DFT results

We ran HSE06 on Ti2P2O9 [P21/c] (+1.6% uniaxial strain along [010]) and found that its volume is 15.6 Å3/atom. Measurements on unstrained Ti2P2O9 (P-1) find a volume of 14.88 Å³/atom (diffraction). When PtCd15 [P-6m2] is calculated with optPBE-vdW, the volume is 21.9 Å3/atom. We ran PBEsol on zirconium scandium carbide (ZrScC₄) [P6/mmm, #191] and found that its volume is 8.6 Å3/atom. We ran r²SCAN+D3(BJ) on C₅FeO₅ [C2/c, #15] (P = 3 GPa) and found that its volume is 12.8 Å3/atom. In the lab, C5FeO5 (C2/c) at ambient pressure shows a volume of 16.01 Å³/atom (diffraction). When the Pt-Pd-Cd compound PtPdCd₄ [P4/mmm, #123] is calculated with PBEsol, the volume is 20.9 Å3/atom. When the Ir-In compound Ir₇In [Fm-3m, #225] is calculated with r2SCAN, the volume is 14.8 Å3/atom. We ran PBEsol on ordered Ti₅Ta₀.₅Nb₀.₅ [C2/m, #12] and found that its volume is 16.8 Å3/atom. We ran MEAM (force field) on the Pd-Cu compound Pd₃Cu₇ [C2/m, #12] and found that its volume is 12.2 Å3/atom. When Y2ScIrGa3Sn2 [Amm2] is calculated with r2SCAN, the volume is 21.0 Å3/atom. When the Ta-Pd compound TaPd₇ [I4/mmm, #139] (under biaxial strain of -1.5% in the (110) plane) is calculated with EAM (force field), the volume is 15.0 Å3/atom. When the Ni-Co-Al compound Ni₂Co₄Al₃ [P-3m1, #164] is calculated with SevenNet-l3i5 (machine-learned potential), the volume is 11.7 Å3/atom. When W2TiS2Se4 [P3m1] is calculated with r²SCAN+D3(BJ), the volume is 20.6 Å3/atom.